First-principles data

At the DFT (PBE) level, Mg substituting for Li (MgLi) in trigonal LiNa2F3 (space group #164) (substitution level 1/4) shows a lattice constant a of 3.235 Å, a lattice constant c of 8.137 Å, a mean distance from the doped site to its 6 nearest neighbours of 2.080 Å and a change in volume per atom of 6.720 %.

According to DFT (PBE), orthorhombic ordered TiSi0.5Ge0.5 (space group #47) has a lattice constant a of 3.667 Å, a lattice constant b of 3.795 Å and a lattice constant c of 4.440 Å.

According to DFT (PBE), MgCd (space group P3m1) (under +1.5% of biaxial strain in the (0001) plane) has a lattice constant a of 3.273 Å and a lattice constant c of 14.59 Å.

At the DFT (PBE) level, Cl substituting for Se (ClSe) (site 1 of 2) in rhombohedral Ge4SSe2Te (space group #160) (substitution level 1/8) shows a lattice constant a of 4.003 Å, a lattice constant c of 41.65 Å, a mean distance from the doped site to its 3 nearest neighbours of 2.829 Å and a change in volume per atom of 0.879 %.

In the lab, CaSi (Cmcm) shows a = 4.59, b = 10.795, c = 3.91 Å (diffraction, on the paper's own axes) and a density of 2.39 g/cm³ (orthorhombic, 298 K). According to DFT (PBEsol), CrB-type CaSi (space group Cmcm) has a lattice constant a of 4.479 Å, a lattice constant b of 10.68 Å, a lattice constant c of 3.869 Å, a density of 2.447 g/cm³, a mean distance to the nearest neighbour of 2.744 Å and a shortest distance between two atoms of 2.434 Å.

Experimentally, Hf2S (P63/mmc) has a = 3.37, c = 11.79 Å (anti-2Ha-NbS2 type) and a density of 11 g/cm³ (x-ray). At the DFT (PBE) level, Hf2S (space group P63/mmc) shows a lattice constant a of 3.386 Å, a lattice constant c of 11.81 Å, a density of 11.02 g/cm³, a mean distance to the nearest neighbour of 2.633 Å and a shortest distance between two atoms of 2.633 Å.

According to DFT (PBEsol), a (110) film of BeSnP2 (about 10 Å thick (on the ordered crystal's own axes)) has a lattice constant a of 7.598 Å, a lattice constant b of 10.82 Å, a mean distance to the nearest neighbour of 2.232 Å and a height between the outermost atoms of 8.139 Å.

According to DFT (PBE), rhombohedral GaInS3 (space group #161) has a lattice constant a of 6.447 Å and a lattice constant c of 17.33 Å.

At the DFT (PBEsol) level, Cd2PI (space group R3m) shows a lattice constant a of 4.350 Å, a lattice constant c of 22.61 Å, a density of 5.147 g/cm³, a mean distance to the nearest neighbour of 2.590 Å and a shortest distance between two atoms of 2.441 Å.

At the r2SCAN meta-GGA level, Hf substituting for Ca (HfCa) in CsCl-type TlCa (space group #221) (12.5% Hf doping) shows a lattice constant a of 3.816 Å, a mean distance from the doped site to its 8 nearest neighbours of 3.151 Å and a change in volume per atom of -3.242 %.

According to DFT (PBEsol), monoclinic ordered Hf0.25Ti0.75Si (space group #6) has a lattice constant a of 5.036 Å, a lattice constant b of 3.654 Å and a lattice constant c of 6.565 Å.

At the DFT (PBEsol) level, tetragonal ZrHfGe2O8 (space group #89) shows a lattice constant a of 5.098 Å and a lattice constant c of 4.692 Å.